r²SCAN run on Hf4ZrSnN8 (Amm2), +2.4% uniaxial strain along [010], other dimensions held finished: axial stress under uniaxial loading (tensile positive) = 12.95 GPa
GLLB-SC run on tetragonal Rb₂TeCl₄Br₂ (I4/mmm, no. 139), uniaxial ε_[110] = +1.6%, ε_⊥ = 0 finished: effective mass of electrons = 0.70 m_0
r²SCAN run on hexagonal nitrogen (P6₃/mmc, no. 194) finished: calculated lowest direct bandgap = 7.765 eV; vs experiment: N2 (Pa-3): optical gap = 8.5 eV (film, 6 K, VUV absorption)
GAM run on tetragonal Cs₂InF₅ (P4/mmm, no. 123) finished: frequency of the lowest Γ-point optical mode (negative values denote imaginary frequencies) = 40.61 1/cm
GGA-PBEsol run on orthorhombic ordered HfTiHgAl₀.₅Ga₀.₅ (Pmm2, no. 25) finished: DOS within ~0.4 eV of E_F = 0.833 states/eV per atom
LAK run on Li3SbSe4 (I4/mmm) finished: DOS within ~0.2 eV of E_F = 0.575 states/eV per atom
GGA-PBEsol run on Co2Pd6Ni (Fmmm), -1.5% biaxial strain in the (001) plane finished: magnetization M = 0.75 Bohr magnetons per atom
r2SCAN+D3(BJ) run on monoclinic Se₂F (C2/m, no. 12) (remark: doubtful) finished: effective mass of electrons = 1.22 m_0
SevenNet-l3i5+D3(BJ) (machine-learned potential) run on monoclinic C₄H₄As₈ (P2₁/c, no. 14) (remark: doubtful: it relaxed to a cell whose proportions differ from the given one's by over 8%; without LO-TO splitting) finished: top zone-centre optical mode = 3085 1/cm
r2SCAN+D3(BJ) run on C10H8As3O6Nb (C2) finished: atomic volume = 13.5 Å3/atom
WC run on monoclinic FeCoPdNi (P2/m, no. 10), (001) in-plane biaxial strain of -0.5% finished: atomic volume = 11.8 Å3/atom
SevenNet-l3i5 (machine-learned potential) run on LaIrInGa4 (P4/mmm) finished: atomic volume = 20.6 Å3/atom